According to hybrid DFT (HSE06), Y₂GeI₂ [R3̄m, No. 166] has a computed smallest direct gap of 1.02 eV. At the DFT (r2SCAN) level, spinel MgRh₂O₄ shows a computed smallest direct gap of 1.59 eV. At the hybrid DFT (HSE06) level, CeHf₂O₆ (cerium hafnium oxide) [Pmmn, No. 59] shows a computed smallest direct gap of 4.01 eV. At the hybrid DFT (HSE06) level, CdBr₂ (cadmium bromide) [P3̄m1, No. 164] shows a computed smallest direct gap of 4.21 eV. When CdBr2 (R-3m) is measured, the optical gap is 4.96 eV (lowest exciton absorption band). According to hybrid DFT (HSE06), K₂BeBr₄ (potassium beryllium bromide) [P2₁/m, No. 11] has a computed smallest direct gap of 5.55 eV. At the r²SCAN+rVV10 level, ThTe₃ (thorium telluride) [P2₁/m, No. 11] shows a computed smallest direct gap of 0.78 eV. According to r²SCAN+rVV10, CsNbO₃ (cesium niobium oxide) [P1̄, No. 2] has a computed smallest direct gap of 4.12 eV. At the hybrid DFT (HSE06) level, ZnMoO₄ (zinc molybdenum oxide) [P2/c, No. 13] shows a computed smallest direct gap of 3.55 eV. In the lab, ZnMoO4 (P2/c) shows a band gap of 3.17 eV (powder, diffuse reflectance).